{"compound": "HgCaAs", "space_group": "P6₃/mmc", "method": "DFT-r2SCAN", "remark": "doubtful: it includes the strain energy of another functional's geometry", "heat of formation [eV/atom]": -0.6}
{"compound": "tetrabromosilane", "space_group": "I4̄3m", "system": "at p = 2 GPa", "method": "PBEsol+D3(BJ)", "CBM effective mass [m0]": 1.12}
{"compound": "Cr3Rh4", "space_group": "I4/mmm", "system": "-3% biaxial strain in the (001) plane", "method": "DFT-r2SCAN", "strain along the (001) plane normal [%]": 3.084}
{"compound": "KLiCrO4", "space_group": "I-4", "method": "HSE03", "calculated band gap E_g [eV]": 4.3}
{"compound": "tungsten disulphide", "space_group": "P6̄m2", "system": "at p = 3 GPa", "observed": "WS2 (P-6m2): optical gap 2.0 eV (film, 1 layer, photoluminescence)", "method": "LDA+SOC", "calculated band gap E_g [eV]": 0.9}
{"compound": "Hf₂ZrGeO₈", "space_group": "Cm", "method": "DFT-r2SCAN", "average volume per atom [Å^3/atom]": 13}
{"compound": "CoNi4Ru2Al4", "space_group": "P3m1", "system": "+0.75% shear strain between [11-20] and [1-100]", "method": "DFT-r2SCAN", "DOS near E_F (about ±0.4 eV) [states/eV per atom]": 0.655, "spin polarisation of the electronic states near the Fermi level [%]": -28.79, "highest spin magnetic moment among all atomic sites [μB]": 1.165}
{"compound": "PtNiF₆", "space_group": "R3̄", "method": "B3LYP", "highest spin magnetic moment among all atomic sites [μB]": 1.757}
{"compound": "Sc2Ag", "space_group": "I4/mmm", "system": "on the lattice of Ti2Ag", "method": "r2SCAN+rVV10", "DOS near E_F (about ±0.2 eV) [states/eV per atom]": 1.579, "avg. Fermi velocity v_F [10⁵ m/s]": 2.634}
{"compound": "Ga₃TiZr₂", "space_group": "P4/mmm", "method": "DFT-PBEsol", "DOS near E_F (about ±0.2 eV) [states/eV per atom]": 0.960}
{"compound": "barium squarate", "space_group": "I4₁/amd", "method": "DFT-r2SCAN", "remark": "doubtful", "CBM effective mass [m0]": 4.62}
{"compound": "InPt₄Fe₃", "space_group": "Pmmm", "method": "DFT (LDA)", "remark": "without LO-TO splitting", "highest optical phonon frequency at Γ [cm^-1]": 237}
{"compound": "CS14", "space_group": "R-3m", "system": "at 1.5 GPa", "observed": "CS14 (R-3m) at ambient pressure: volume 25.30 Å³/atom (diffraction)", "method": "rVV10", "average volume per atom [Å^3/atom]": 23}
{"compound": "orthorhombic zinc germanium dinitride", "system": "-1% strain applied along the [001] axis", "observed": "unstrained ZnGeN2 (orthorhombic, Pna21): band gap 3.3 eV (direct)", "method": "DFT-HSE06", "calculated minimum direct band gap [eV]": 3.338}
{"compound": "Hf₃SiO₈", "space_group": "I4̄2m", "method": "RPA@r2SCAN", "heat of formation [eV/atom]": -3.6}
{"compound": "FeHf₂N", "space_group": "P6₃/mmc", "method": "PET-OMat-S (machine-learned potential)", "arithmetic mean of the Voigt and Reuss shear moduli [GPa]": 79.72, "E_VRH [GPa]": 203.4, "elastic constant C11 [GPa]": 275.1, "elastic constant C12 [GPa]": 108.0, "elastic constant C13 [GPa]": 83.18, "elastic constant C33 [GPa]": 264.3}